formula; symmetry; functional; theoretical band gap [eV]; experimental value
BaPb2TeSe2; P-3m1; DD-r2SCANH with spin-orbit coupling; 1.22; -
Ta3Au2; I4/mmm; optB86b-vdW; 0.00; -
In3VO7; R3m; HSE06; 4.26; -
Tl3InO6; R3; HSE06; 0.65; -
CoAl2Te4; P-3m1; r2SCAN+rVV10; 0.00; -
Ba2CaB2N4; C2/m; HSE06; 3.28; -
spinel cadmium indium selenide; -; r²SCAN; 0.74; CdIn2Se4 (P-42m): band gap = 1.55 eV (photocurrent spectral response in a photoelectrochemical cell)
Y3ZrN4; Cmmm; r2SCAN+rVV10; 0.00; -